Calculated properties

The Cl_C defect in YRu2Zn2C in P4/mmm, tetragonal (1 of 4 replaced) was studied in DFT-r2SCAN, where its ΔE_sub equals 0.8 eV. Zr8Au4Zn3Hg in Immm, orthorhombic was studied in DFT-PBEsol, where its DOS near EF (about ±0.4 eV) equals 0.918 states/eV per atom and its ΔH_mix relative to Zr2AuZn (I4/mmm) and Zr2AuHg (I4/mmm) equals 1.919 meV atom⁻¹. The Bi_Sn defect in a sheet of SnGeSe4 (1 of 4 replaced) was studied in DFT-PBEsol, where its work function Φ equals 5.8 eV. Within DFT-r2SCAN, the (11-20) face of B5P2AsSb2 in R3m, rhombohedral (slab thickness = 6.9 Å) is found to have an electron affinity (EA) of 4.7 eV. Within TM, L10 CoNi in P4/mmm, tetragonal is found to have a DOS near EF (about ±0.2 eV) of 0.827 states/eV per atom, a mean magnitude of the group velocity on the Fermi surface of 3.945 10⁵ m/s, a spin polarization around the Fermi energy of -66.25 % and a largest on-site spin moment of 1.767 μB. When CoNi (Fm-3m) is measured, the ordered moment is 1.8 μB (for Co, neutron diffraction). Within DFT-HSE06, the (101) face of YGa6 in P4/nbm, tetragonal (slab thickness = 11.6 Å) (remark: doubtful: it includes the strain energy of another functional's geometry) is found to have a γ_surf of 1.0 J/m2. The (100) face of Ti4TaN4 in I4/m, tetragonal (slab thickness = 6.6 Å) was studied in DFT-r2SCAN, where its DOS near EF (about ±0.2 eV) equals 0.479 states/eV per atom. Within BEEF-vdW, a neutral Cu-on-Pt antisite (5-fold site) in Y2Pt3CuGa4 in P-4m2 (30-atom cell, from the pure elements) (remark: doubtful: it includes the strain energy of another functional's geometry) is found to have an E_f of 1.1 eV. Within DFT-HSE06, the Cr_V defect in D022 vanadium trialuminide (1 of 9 replaced) is found to have a DOS near EF (about ±0.4 eV) of 0.155 states/eV per atom, a spin polarization around the Fermi energy of -9.43 %, a total magnetic moment per cell of 1.426 μB and a largest on-site spin moment of 2.882 μB. YHfNi2Al4 in Amm2 was studied in r2SCAN+rVV10, where its DOS near EF (about ±0.4 eV) equals 0.309 states/eV per atom. A neutral Te vacancy in Pd5Ag2Te in I4mm (32-atom cell) was studied in BEEF-vdW, where its DOS near EF (about ±0.4 eV) equals 0.544 states/eV per atom. Within DFT-r2SCAN, CsKRhF6 in P3m1, trigonal (remark: doubtful: the cells may be in different spin or electronic states, so their differences needn't come from the stated change) is found to have a ΔH_mix relative to Cs2RhF6 (P-3m1) and K2RhF6 (P-3m1) of 13.18 meV atom⁻¹. Within DFT-r2SCAN, the (010) face of Rh5Si3 in Pbam, orthorhombic (slab thickness = 10.1 Å) is found to have a γ_surf of 2.0 J/m2. Within DFT-HSE06, the O_i⁰ defect in Pt7Ni in Fm-3m, cubic (relative to the pure elements, supercell of 32 atoms) (remark: doubtful: it includes the strain energy of another functional's geometry) is found to have an E_f of -0.4 eV. The Ca_Pt⁰ defect in Ca2Pt2Pd2P3 in I-4m2, tetragonal (relative to the pure elements, supercell of 36 atoms) was studied in PET-MAD-S 1.6 (machine-learned potential), where its E_f equals 1.0 eV. The Ta_Nb defect (site 1 of 2) in HfNbN2 in P-6m2, hexagonal (1 of 12 replaced) was studied in MS0, where its DOS near EF (about ±0.4 eV) equals 0.286 states/eV per atom. The Nb_Ge defect in stannite Cu2ZnGeTe4 (1 of 5 replaced) was studied in HISS, where its total magnetic moment per cell equals 1 μB and its largest on-site spin moment equals 0.857 μB. Hf2Ti5N7 in R-3m, rhombohedral was studied in DFT-HSE06, where its DOS near EF (about ±0.4 eV) equals 0.313 states/eV per atom. Within DFT-HSE06, the Si_Al defect (next to 3 As and 1 P) in Al6PAs5 in C222, orthorhombic (1 of 12 replaced) is found to have a calculated width of the largest electronic gap close to EF of 1.810 eV and a calculated electronic gap between occupied and empty levels of 0.000 eV. Within DFT-HSE06, a (100) film of Sc3SiN (about 9 Å thick (on the ordered crystal's own axes), with Lu for the outermost Sc) is found to have a work function Φ of 2.8 eV. The Cl_O defect in La2OS2 in Ibam, orthorhombic (1 of 6 replaced) was studied in DFT-HSE06, where its calculated width of the largest electronic gap close to EF equals 1.839 eV and its calculated electronic gap between occupied and empty levels equals 0.000 eV. Within DFT-PBEsol, Pd4PtTe in C2/m, monoclinic is found to have a heat of formation of -0.2 eV/atom. Within DFT-HSE06, Li2Ba2ZrS5 in C2/m, monoclinic is found to have a heat of formation of -1.9 eV/atom. Within DFT-HSE06, the Sb_P defect (site 2 of 4) in RuSi4P4 in P1, triclinic (1 of 16 replaced) (remark: doubtful: the cell isn't fully relaxed) is found to have a calculated width of the largest electronic gap close to EF of 2.129 eV and a calculated electronic gap between occupied and empty levels of 2.129 eV. As measured, undoped RuSi4P4 (P1) has an optical gap of 1.9 eV (at an unstated temperature, by diffuse reflectance). Within DFT-r2SCAN, Ca substituting for Nb (6-fold site) in Nb3Si2 in P4/mbm (1 in 18) is found to have a length of lattice vector a of 6.757 Å, a c lattice constant of 3.534 Å, a ⟨d⟩ from the doped site to its 6 NNs of 2.730 Å and a relative change in volume per atom of 1.759 %. BaZnIn4 in Cmcm was studied in PET-OMAD-S (machine-learned potential), where its V/N equals 26 Å³ per atom. Within DFT-PBEsol, Ti2CN in P-1 is found to have a DOS near EF (about ±0.4 eV) of 0.311 states/eV per atom. MoO3 (molybdenum(VI) oxide) in P4/nmm, tetragonal was studied in DFT-r2SCAN, where its ρ_calc equals 4.213 g/cm3, its average nearest-neighbor distance ⟨dNN⟩ equals 1.798 Å, its length of lattice vector a equals 5.261 Å, its c lattice constant equals 4.099 Å and its mean nearest-neighbour (NN) distance of molybdenum for a coordination number of 6 equals 1.945 Å. In experiments on MoO3 (molybdite, orthorhombic, Pnma), the density is 4.692 g/cm³ (294 K). Within DFT-r2SCAN, the (100) face of LaRhPdP2 in P4/nmm, tetragonal (slab thickness = 6.3 Å) is found to have a γ_surf of 1.3 J/m2. Rh substituting for Nb in 2H-NbS2 in P63/mmc (1 in 8) was studied in MS-B86bl, where its DOS near EF (about ±0.4 eV) equals 0.419 states/eV per atom. BeNaAgSnSe4 in I-4, tetragonal was studied in DFT-PBEsol, where its heat of formation equals -0.5 eV/atom. Within WC, NbNiAl2 in P4/mmm is found to have a DOS near EF (about ±0.2 eV) of 0.454 states/eV per atom and a mean magnitude of the group velocity on the Fermi surface of 4.273 10⁵ m/s.